1. cubic CIn2Y6 (#225): r2SCAN formation energy -0.5 eV/atom
2. Bi(N3)3 (P-1): HSE06 theoretical minimum direct band gap 3.24 eV
3. orthorhombic CdCuGaS3 (#20): r2SCAN+rVV10 theoretical density 4.63 g/cm^3, formation energy ΔEcp relative to the most competing phases 22 meV per atom, cohesive energy Ec 3.67 eV/atom
4. rhombohedral Bi2S2Te (#166): HSE06+D3 magnetic moment 0.0 μB/atom
5. SmCo9Si4 (I4/mcm): r2SCAN G 77 GPa, Young's modulus 205 GPa
6. orthorhombic CClF3 (#36): the Bethe-Salpeter equation for an X-ray absorption spectrum (on r2SCAN's bands) σ_abs at the first C K-edge XAS peak (BSE) 6.00 Mb
7. orthorhombic O6VY3 (#36): r2SCAN+U (remark: the magnetic order is undecided) magnetic moment 0.2 μB/atom
8. rhombohedral IO3Rb (#160): HSE06+D3 theoretical Eg 3.9 eV; vs expt.: band gap = 4.0 eV (powder)
9. monoclinic Ac3Si4Zn2 (#12): r2SCAN+rVV10 formation energy -0.7 eV/atom
10. chalcopyrite ZnGeAs2 (I-42d): ensemble Monte Carlo (on r2SCAN's valleys corrected by HSE06) drop in electron drift velocity from its peak to its value at twice the peak field 31 %, maximum electron drift velocity 1.77 10⁷ cm/s, electric field to reach 90% of the maximum electron drift velocity 1.2 kV/cm, Monte Carlo electron mobility along the field 18000 cm²/Vs, electric field at peak electron drift velocity 1.8 kV/cm, average electron energy at 100 kV/cm 0.603 eV
11. hexagonal Sn3Zr5 (#193): r2SCAN+rVV10 theoretical Eg 0.0 eV; vs expt.: band gap = 0 eV (a metal, no gap)
12. Li3AuS2 (Ibam), (010) surface: r2SCAN surface energy σ 0.6 J/m2